Calculated properties

| crystal | symmetry | system | functional | remark | result | experimental value |
|---|---|---|---|---|---|---|
| Co2Ni2Si3Ge5 | Cm | neutral Si vacancy (site 3 of 3), 36-atom cell, from the pure elements | PBEsol | - | defect formation energy 1.83 eV | - |
| Co-Ni-Cu compound Co4NiCu | P3m1, No. 156 | - | PBEsol | - | elastic constant C13 123.5 GPa; elastic constant C33 404.9 GPa; elastic constant C44 82.43 GPa; largest spin moment on one atom 1.669 μB; Poisson's ratio (Hill average) 0.310; longitudinal speed of sound in a polycrystal 6.140 km/s | - |
| ZrTeSe4 | P2/m, No. 10 | - | LDA | - | median energy of the optical transitions 2.247 eV | - |
| Ta-W-Mo compound Ta6W5Mo | Immm, No. 71 | - | PET-OMAD-S (machine-learned potential) | - | volume 16.5 Å³/atom | - |
| potassium silver arsenide K3Ag3As2 | R-3m, No. 166 | S-for-As substitution, 1 out of 8 | r2SCAN | - | lattice constant a 5.974 Å; lattice constant c 21.36 Å; mean distance from the doped site to its 3 nearest neighbours 2.519 Å; change in volume per atom -0.676 % | - |
| silver sulfite | P2_1/c, No. 14 | (001) slab, 9.4 Å thick film | r2SCAN+D4 | - | electron affinity 3.28 eV | - |
| Mn-Ru-Ni-Ga compound MnRuNiGa | F-43m, No. 216 | neutral Ni on the Ga site, pure-element reservoirs, 32-atom supercell | MACE-MPA-0 (machine-learned potential) | - | defect formation energy 1.44 eV | - |
| MgPSe3 | - | two-dimensional structure | HSE03 | - | calculated widest gap near the Fermi level 2.843 eV; calculated gap between filled and empty levels 2.843 eV | - |
| GdBi | Fm-3m | (001) surface, 15.7 Å film | WC | - | largest spin moment on one atom 6.949 μB | - |
| potassium titanium iron oxide K2TiFeO6 | P4mm, No. 99 | neutral Fe-site vacancy, pure-element reservoirs, 40-atom supercell | HSE06 | doubtful: it includes the strain energy of another functional's geometry | defect formation energy 3.98 eV | - |
| MgCu2SiS4 | I-42m, No. 121 | (100) slab, 5.4 Å thick film | PBEsol | - | electron affinity 4.24 eV | - |
| Sc4CuC2Sb | P-6m2, No. 187 | Ge-for-Sb substitution, 1 out of 4 | optB88-vdW | doubtful: the cells may differ in a second way, such as a distortion that only some of them made, so their differences needn't come from the stated change | density of states within about 0.4 eV of the Fermi level 0.501 states/eV per atom | - |
| sodium iron selenide Na2FeSe2 | Ibam, No. 72 | neutral Na-site vacancy, pure-element reservoirs, 30-atom supercell | PBEsol | not the ground state | defect formation energy 1.80 eV | - |
| In5GaAs3Sb3 | Cm, No. 8 | neutral As-site vacancy (site 1 of 3), pure-element reservoirs, 36-atom supercell | PET-MAD-S 1.6 (machine-learned potential) | - | defect formation energy 2.36 eV | - |
| Ba-Sc-Al compound BaSc4Al5 | P4/mmm, No. 123 | Ga-for-Al substitution (site 3 of 3), 1 out of 20 | PBEsol | - | density of states within about 0.4 eV of the Fermi level 0.607 states/eV per atom | - |
| Hg3AsS4Br | P6_3mc, No. 186 | Ga-for-Hg substitution, 1 out of 12 | PBEsol | doubtful | substitution energy -0.15 eV | - |
| ordered Mg4.5Cd0.5Au3 | P-6, No. 174 | two solute atoms near each other | OFR2 | doubtful: it includes the strain energy of another functional's geometry | interaction energy of the pair (negative for attraction) 0.073 eV | - |
| La-Ir-Pd-Au compound La8Ir3PdAu4 | R-3m, No. 166 | neutral Pd on the Au site (site 1 of 2), pure-element reservoirs, 32-atom supercell | MS-B86bl | doubtful: it includes the strain energy of another functional's geometry | defect formation energy 0.22 eV | - |
| Pd-Au compound Pd4Au | Immm, No. 71 | neutral Pd-site vacancy (next to 1 Au and 11 Pd), 35-atom supercell | HSE06 | - | density of states within about 0.4 eV of the Fermi level 1.010 states/eV per atom | - |
| gold | - | - | MACE-MPA-0 (machine-learned potential) | - | shear modulus (Hill average) 19.48 GPa; Young's modulus (Hill average) 55.76 GPa; elastic constant C11 151.0 GPa; elastic constant C12 127.2 GPa; elastic constant C44 27.16 GPa; Poisson's ratio (Hill average) 0.431 | shear modulus = 27 GPa (fcc), Young's modulus = 78 GPa (isotropic), C11 = 192.44 GPa (single crystal, 296.5 K), C12 = 157 GPa (single crystal, 298 K, adiabatic), C44 = 42 GPa (fcc), Poisson's ratio = 0.44 (polycrystal, 295 K) |
| O3-sodium cobalt oxide | R-3m, No. 166 | (11-20) slab, 8.7 Å thick film | r2SCAN | doubtful: the run may have ended in a false, metastable or unconverged electronic or spin state | electron affinity 3.83 eV | - |
| cesium rubidium osmium oxide CsRb2OsO4 | I-4m2, No. 119 | Ru-for-Os substitution, 1 out of 4 | PBEsol | - | density of states within about 0.4 eV of the Fermi level 0.465 states/eV per atom; spin polarisation near the Fermi level 58.86 %; net spin moment of the cell 4 μB; largest spin moment on one atom 0.775 μB | - |
| Ir-Pd-Sn compound Ir2PdSn4 | R-3m, No. 166 | - | SevenNet-l3i5 (machine-learned potential) | - | shear modulus (Hill average) 21.02 GPa; Young's modulus (Hill average) 58.94 GPa; elastic constant C11 125.0 GPa; elastic constant C12 91.76 GPa; elastic constant C13 82.51 GPa; elastic constant C33 140.2 GPa | - |
| ordered In0.5Al0.5Se | P-1, No. 2 | (110) slab, 14.1 Å thick film | HISS | - | ionization energy 5.37 eV | - |